[an optimally tuned hybrid (PBE-based)] Ba6In2O8(O2) [I4/m]: optimally tuned short-range exact-exchange fraction = 33.0 %, second central moment of the Wannier function used in the tuning procedure = 1.78 Å²
[r2SCAN+rVV10] KLiBa2Ge4Te [P-42m], neutral vacancy on the Te sublattice, tellurium-rich environment: formation enthalpy = 3.43 eV
[DFT-r2SCAN] YPt2Al [P63/mmc], (20-23) surface: surface formation energy = 1.59 J/m²
[DFT-r2SCAN] Zr2O(105) surface [I41/amd]: work function φ = 2.87 eV
[DFT-r2SCAN] Mg3Sc(AsO4)(SO4)3(100) surface [P-4m2]: surface formation energy = 0.44 J/m²
[r2SCAN+rVV10] KSi3P2 [C2/m]: K_0 = 56 GPa
[RPBE] WZnAl2(112) surface [I4/mmm], slab: large: E_ads(H) from RPBE = -0.56 eV
[r2SCAN+U+rVV10] Li2Ni5O6 [P-3m1], face: (1 0 8): surface energy weighted by Wulff facet area fractions = 0.73 J/m², area fraction of the dominant facet family in the Wulff shape = 65 %, flatness of the crystal's equilibrium form = 4.47, elongation of the Wulff shape = 1, energy of formation of a 5 nm nanocrystal = -1.305 eV per atom
[DFT-r2SCAN] ordered Na0.5Li1.5S [P21/m]: calculated band-gap energy = 4.38 eV
[DFT-r2SCAN] NaLaTa2O7(010) surface [Cmc21]: surface formation energy = 0.78 J/m²
[DFT-r2SCAN] MnFe6Si [Pm-3], (100) surface: surface formation energy = 2.14 J/m²
[r2SCAN+rVV10] MoTe7S4O27F [P1]: V/N = 14.4 Å³/atom
[DFT-r2SCAN] ordered Ga0.25Al0.75P [P3m1]: crystallographic density D_x = 2.78 g/cm3, energy relative to competing phases = 8 meV per atom, atomisation energy per atom = 4.08 eV per atom
[DFT-r2SCAN] defect chalcopyrite HgGa2S4 [I-4]: hydrogenic donor binding energy = 26.32 meV, donor Bohr radius = 24.4 angstrom, static dielectric constant for point-charge screening = 11.2
[r2SCAN+rVV10] SbP3N6 [P-43m]: magnetic moment = 0.00 Bohr magnetons per atom
[DFT-r2SCAN] Re2O7 [P21/c]: V/N = 15.3 Å³/atom; vs experimental value: Re2O7 (P212121): volume = 14.38 Å³/atom (diffraction)
[DFT-r2SCAN] zircon ThGeO4(100) surface: ionization energy = 7.29 eV
[DFT-r2SCAN] In8Ga3AlAs12(100) surface [I-4]: surface formation energy = 0.87 J/m²
[r2SCAN+U] CoVO4 [Cmcm], element: O: energy to create one oxygen vacancy on a crystal facet = 0.24 eV
[DFT-HSE06] pyrochlore Lu2Ge2O7 [Fd-3m]: ε(0) = 18.3
[DFT-r2SCAN] Hf5NbS8 [Pm]: K_0 = 82 GPa
[DFT-r2SCAN] BaMgPd [P4/nmm]: V/N = 28.5 Å³/atom
[DFT-r2SCAN] Bi3Ta4SbO16 [P2/c]: V/N = 13.8 Å³/atom
[r2SCAN+rVV10] MgSn2Se5 [P2/c]: enthalpy of formation = -0.66 eV per atom